As2Te3 (arsenic telluride) [R3c, #161], (01-18)-oriented surface by r2SCAN+rVV10 → surface energy 0.3 J/m²
Ca(BrO3)2 [P-3, #147] by r2SCAN+rVV10 → formation energy -0.7 eV per atom; vs expt.: Ca(BrO3)2 (phase not stated): formation enthalpy -163.9 kcal/mol (298 K)
HfTi2C3 [Immm, #71] by r2SCAN → phonon-limited resistivity at 300 K 15 μΩ cm
MnPd4H [C222] by r2SCAN → density 10.23 g/cm³, energy above competing phases 21 meV/atom, cohesive energy 3.93 eV/atom, states at Fermi level 0.55 per eV per atom
PdWO4 [Cmmm, #65] by r2SCANh → magnetic moment 0.0 μB per atom
Ti10Cr2Mn5C2 [I4/mmm, #139] by r2SCAN → volume 14 Å³ per atom
Ca2Cu3Mn3Tc8O24 [Pm-3, #200] by HSE06 → computed least direct gap 1.82 eV, density 6.19 g/cm³, energy above competing phases 41 meV/atom
(10-10)-oriented MnNi2Ga3 surface [P-3m1, #164] by r2SCAN → surface energy 1.2 J/m²
Na4Ni3AuF12 [P21/c, #14] by r2SCAN → bulk modulus 73 GPa
SrTa3O4 [Pbcm, #57] by r2SCAN → volume 14 Å³ per atom
Mn4AlSnGe [P1, #1] by r2SCAN → computed band gap 0.0 eV
Co3MoTeO8 [P21212, #18] by r2SCAN+U+rVV10 → bulk modulus 85 GPa
(100)-oriented Fe4NiPt2Ga surface [I4/mmm, #139] by r2SCAN → surface energy 2.2 J/m²
ScZr3N5 [Cmcm, #63] by PET-MAD, harmonic, on a structure that the potential relaxed and DFT didn't → lowest optical phonon at Γ (negative if imaginary) by a learned potential 57 cm⁻¹, highest phonon at Γ without the LO shift by a learned potential 666 cm⁻¹, lowest phonon among the waves that double the cell (negative if imaginary) by a learned potential 37 cm⁻¹, most imaginary phonon (negative, or 0 if there is none) by a learned potential 0 cm⁻¹, top of the phonon spectrum by a learned potential 696 cm⁻¹, mean phonon frequency by a learned potential 365 cm⁻¹
Ti2O3 (titanium(III) oxide) [C2/c, #15] by r2SCAN+U+rVV10 → volume 11 Å³ per atom; vs expt.: Ti2O3 (R-3c): volume 10.53 Å³/atom (diffraction)
Mn2CuAl3 [P-3m1, #164], non-spin-polarized by r2SCAN → computed band gap 0.0 eV
Sr3TaO5 [P4/mmm, #123] by r2SCAN → volume 16 Å³ per atom
(12-32)-oriented Ca3LaSb3 surface [R3c, #161] by r2SCAN+rVV10 → surface energy 0.9 J/m²
TiAu2 [Immm, #71] by r2SCAN → magnetic moment 0.0 μB per atom
CoZn2Si [F-43m, #216] by r2SCAN → volume 12 Å³ per atom
β-Fe2O(PO4) by r2SCAN+U → spin polarisation of a current along its best direction 95 %, largest altermagnetic splitting 0.94 eV, mean altermagnetic splitting 0.290 eV, lead of the best altermagnetic order over the best other 25.6 meV per magnetic atom
WPt3 [Pm-3m, #221] by r2SCAN → magnetic moment 0.5 μB per atom
Hg2Se [P-3m1, #164] by r2SCAN+rVV10 → volume 24 Å³ per atom
Cu3As2 [R-3m] by r2SCAN+rVV10 → formation energy 0.1 eV per atom
RbAu [Fm-3m], (110) surface by r2SCAN → surface energy 0.2 J/m²
NaLaRu4As4 [P4/mmm, #123] by r2SCAN → shear modulus 41 GPa, Young's modulus 105 GPa
NaVWI6 [P42/m, #84] by r2SCAN+U+rVV10 → density 5.38 g/cm³, energy above competing phases 88 meV/atom
(0001)-oriented NbMn2 surface [P63/mmc, #194] by r2SCAN → surface energy 2.6 J/m²
Cr2SnSe5 [C2, #5] by r2SCAN+rVV10 → volume 22 Å³ per atom
KSrGeNbO6 [F-43m] by a learned potential, Reuss's bound at 300 K, on a structure that the potential relaxed and DFT didn't → Reuss bulk modulus at 300 K by a learned potential 195.2 GPa
Fe3BO6 [Pnma] by r2SCAN+U → largest atomic moment 3.89 μB, magnetisation 0.00 T, lead of parallel spins over the best other order -199 meV per magnetic atom
Pd2S [I-43d] by r2SCAN+rVV10 → volume 16 Å³ per atom